Simulation summary

| Compound | Space group | Case | Functional | Result | measured |
|---|---|---|---|---|---|
| TiNb2C3 | C2/m | - | r²SCAN, at 300 K with vibrations | volume at 300 K with vibrations by r2SCAN 11.00 Å³ per atom | - |
| La2SiP | Cmcm | - | DFT-LDA | net magnetic moment 0.00 μB per atom | - |
| Sc10Ga3Sb3 | P-62m | - | GGA-PBEsol | shear modulus 56 GPa; Young's modulus 137 GPa | - |
| Fe2Ni3 | I4/mmm | (105) surface plane | r²SCAN | surface energy 2.31 J/m² | - |
| Nb2CAs MAX phase | - | - | r²SCAN | density 7.88 g/cm³; energy above competing phases -6 meV/atom; cohesive energy 6.59 eV/atom; states at Fermi level 0.33 per eV per atom | density 8.025 g/cm³ (theoretical density from lattice parameters) |
| chalcopyrite CdGeP2 | I-42d | temperature: 300, bands: hse06, carriers: holes, doping: 19 | phonons at Γ and the response to a field (r²SCAN) | static permittivity, as AMSET was given it 13.2; polar phonon's effective energy 37 meV | - |
| AgCd2F5 | Cmcm | - | r²SCAN0 | volume 16.1 Å³ per atom | - |
| LiBeAs | P4/nmm | - | r²SCANh | static dielectric constant 14.9 | - |
| AlV3O9 | C2/c | window: 700 1400 | r²SCAN | strongest Raman line between 700 and 1400 cm⁻¹ 1018 cm⁻¹; scattering efficiency of the strongest Raman line between 700 and 1400 cm⁻¹ 627.2 10⁻⁹ per cm and steradian; scattering efficiency of all the Raman lines between 700 and 1400 cm⁻¹, longitudinal ones aside 749.3 10⁻⁹ per cm and steradian; share of the strongest Raman line between 700 and 1400 cm⁻¹ in the spectrum's area 45 %; highest vibration at Γ, without the longitudinal shift 1053 cm⁻¹ | - |
| Cs2HgSe2 | I4/mmm | - | HSEsol | calculated band gap 2.69 eV | Cs2HgSe2 (Pbam): optical gap 3.0 eV (at an unstated temperature, by diffuse reflectance, on a powder) |
| Ag3VO4 (silver orthovanadate) | I-42m | - | r²SCAN | electron mass in the lightest direction 0.68 mₑ; electron mass in the heaviest direction 0.69 mₑ; electrons' distance to the next band at their edge 1.59 eV; electrons' least distance to the next band, among the states near their edge 1.51 eV; distance from the electrons' edge to the other spin's 0.00 eV; hole mass in the lightest direction 1.55 mₑ | - |
| HfZrO | Pmn21 | (101) surface plane | r²SCAN | surface energy 1.92 J/m² | - |
| Sr2SnBi2 | P4/mbm | - | r²SCAN+rVV10 | formation energy -0.73 eV per atom | - |
| MgCrO4 | Cmcm | - | HSE06+D3 | net magnetic moment 0.00 μB per atom | - |
| SrGaSbO5 | P-1 | - | r²SCAN | net magnetic moment 0.00 μB per atom | - |
| SrCu4Si | Cmmm | - | r²SCAN | formation energy -0.17 eV per atom | - |